{"compound": "GaScTe2H2", "space_group": "Pmm2", "method": "PBEsol", "volume [Å³ per atom]": 18}
{"compound": "LiSbOSe", "space_group": "R3m", "method": "PBEsol", "volume [Å³ per atom]": 17}
{"compound": "GaAlSb2", "space_group": "P3m1", "method": "PBE", "volume [Å³ per atom]": 30}
{"compound": "calcium difluoride (CaF2)", "space_group": "P42/mnm", "system": "+2.4% biaxial strain in the (001) plane", "method": "PW91", "volume [Å³ per atom]": 17, "experimental value": "unstrained CaF2 (Fm-3m): volume = 13.59 Å³/atom (diffraction)"}
{"compound": "Pb2NCl", "space_group": "R-3m", "method": "LDA", "volume [Å³ per atom]": 21}
{"compound": "Mg2SSe", "space_group": "R-3m", "system": "+1.2% biaxial strain in the (11-20) plane", "method": "PET-OMat-S (machine-learned potential)", "volume [Å³ per atom]": 20}
{"compound": "LaPd2As2", "space_group": "I4/mmm", "system": "-1% biaxial strain in the (001) plane", "method": "PET-OMAD-S (machine-learned potential)", "volume [Å³ per atom]": 19}
{"compound": "ordered In0.5Al0.25Ga0.25N", "space_group": "Cm", "system": "-1% biaxial strain in the (100) plane", "method": "PET-OMat-S (machine-learned potential)", "volume [Å³ per atom]": 13}
{"compound": "GaAlPBi", "space_group": "Pmm2", "method": "LDA", "volume [Å³ per atom]": 25}
{"compound": "CaB2SnO6", "space_group": "R-3", "system": "at 3 GPa", "method": "PBEsol", "volume [Å³ per atom]": 11, "experimental value": "CaB2SnO6 (R-3) at ambient pressure: volume = 10.96 Å³/atom (diffraction)"}
{"compound": "Zn2CaP2", "space_group": "P-3m1", "method": "LDA", "volume [Å³ per atom]": 18, "experimental value": "volume = 19.31 Å³/atom (diffraction)"}
{"compound": "beryllium selenate (BeSeO4)", "space_group": "I-4", "method": "MACE-MPA-0 (machine-learned potential)", "volume [Å³ per atom]": 14}
{"compound": "In2NiCuAg4", "space_group": "Pmm2", "method": "SevenNet-0 (machine-learned potential)", "volume [Å³ per atom]": 17}
{"compound": "wurtzite indium monoantimonide", "method": "PET-OMat-S (machine-learned potential)", "volume [Å³ per atom]": 37, "experimental value": "InSb (F-43m): volume = 33.98 Å³/atom (diffraction)"}
{"compound": "Nb2Ta2CN3", "space_group": "Cm", "system": "+1.5% uniaxial strain along [100]", "method": "r2SCAN", "volume [Å³ per atom]": 11}
{"compound": "ordered W0.75Mo0.25Ge0.5Si1.5", "space_group": "C2/m", "method": "PBE", "volume [Å³ per atom]": 14}